Simulation summary

## AlBiSe2 (C2/c)
MACE-MPA-0 (machine-learned potential) results
volume: 25.7 Å³ per atom

## Hf2RhAu3 (P4mm)
LDA results
volume: 17.0 Å³ per atom

## Au7Cu (Fm-3m)
GGA-PBEsol results
density of states within about 0.2 eV of the Fermi level: 0.314 states/eV per atom
shear modulus (Hill average): 27.26 GPa
Young's modulus (Hill average): 77.68 GPa
elastic constant C11: 192.6 GPa
elastic constant C12: 161.8 GPa
elastic constant C44: 39.98 GPa

## Heusler NbCo2Al (Fm-3m), -0.8% equibiaxial strain in (001)
r2SCAN+SOC results
net moment: 0.50 μB per atom
measured: unstrained NbCo2Al (Fm-3m): saturation moment per atom 0.3375 μB

## Cd4HgS5 (I-4)
PET-OMAD-S (machine-learned potential) results
remark: without LO-TO splitting
top optical phonon: 286 cm⁻¹

## Ti2FeIr2PdAl2 (P-4m2), -2% equibiaxial strain in (001)
SevenNet-l3i5 (machine-learned potential) results
lowest optical phonon at the zone centre (negative if imaginary): 53.54 cm⁻¹

## Mo5Ir (Cmmm)
HSE06 results
volume: 15.3 Å³ per atom

## CdHg2Zn3Te6 (Pmm2)
GGA-PBEsol results
bulk modulus: 46 GPa

## Ag4S3O3 (P1), +1% equibiaxial strain in (100)
r²SCAN results
remark: without LO-TO splitting
top optical phonon: 518 cm⁻¹

## Y3Rh2Ag (P4/mmm), +1.5% biaxial strain in (001), no Poisson relaxation
HSE06 results
mean in-plane stress, positive in tension: 2.961 GPa

## magnesium molybdate (C2/c)
PET-OMat-S (machine-learned potential) results
volume: 11.9 Å³ per atom
measured: MgMoO4 (C2/m): volume 13.23 Å³/atom (293 K, diffraction)

## YSc2In2N5 (Cm), +1.5% equibiaxial strain in (001)
r²SCAN results
volume: 12.8 Å³ per atom